[DFT-PBEsol] Sr2Pt3Ge [R-3m, #166] (remark: without LO-TO splitting): ω_max(Γ) = 192 cm-1
[PET-OMat-S (machine-learned potential)] CuGa3As2Te2 [P-4m2, #115]: frequency of the lowest Γ-point optical mode (negative values denote imaginary frequencies) = 49.94 cm-1
[BLYP] Sn2SiGe2 [Cm, #8]: DOS within ~0.2 eV of E_F = 0.053 states/eV per atom
[DFT (LDA)] Ge5Si [Imm2, #44]: theoretical E_gap = 0.3 eV
[PET-OMAD-S (machine-learned potential)] MgCu2SiS2TeSe [P1, #1]: polycrystalline transverse sound velocity = 2.312 km s⁻¹, Debye temperature derived from elastic moduli = 280.1 K
[DFT-HSE06] Sr2GeSe4 [Ama2, #40], biaxially strained by -1.5% in the (001) plane: theoretical E_gap = 2.6 eV [expt.: unstrained Sr2GeSe4 (Ama2): band gap = 2.0 eV (optical)]
[DFT-r2SCAN] LuTaN2 [P63/mmc, #194]: cell volume per atom = 12 Å³ per atom
[SCAN+rVV10] Ba4PbO5 [I4, #79], biaxially strained by +3% in the (001) plane: theoretical min. direct gap = 2.936 eV
[HISS] Y2OsAgC [P4/mmm, #123]: frequency of the lowest Γ-point optical mode (negative values denote imaginary frequencies) = 49.07 cm-1
[PET-OMAD-S (machine-learned potential)] Cd2BeZnS3Se [Pm, #6]: G_H = 26.07 GPa, E_Hill = 69.22 GPa, highest phonon frequency at q = 0 for the cell used in the calculation = 492.4 cm-1, mixing enthalpy with respect to Amm2 Cd2Zn2S3Se and Amm2 Cd2Be2S3Se = 11.72 meV per atom, ν_VRH = 0.328, polycrystalline longitudinal sound velocity = 4.669 km s⁻¹
[DFT-HSE06] SrMgZn2F8 [Cmmm, #65], biaxially strained by +1.6% in the (001) plane: theoretical min. direct gap = 7.274 eV
[DFT-PBEsol] LaGaSiN [P4/nmm, #129]: bulk modulus = 94 GPa
[DFT-PBEsol] BiSeO [I4/mmm, #139], -1% [001] uniaxial strain (remark: without LO-TO splitting): ω_max(Γ) = 391 cm-1
[DFT-PBEsol] TaWMo3 [I4mm, #107]: ρ(300 K) = 5 uOhm cm
[RPA@r²SCAN] RuAgO3 [Pmmm]: E_form = -0.6 eV per atom
[r²SCAN+D3(BJ)] BrCl [Cmcm], -1% biaxial strain in the (100) plane (remark: doubtful: it relaxed to a cell whose proportions differ from the given one's by over 8%): frequency of the lowest Γ-point optical mode (negative values denote imaginary frequencies) = 33.99 cm-1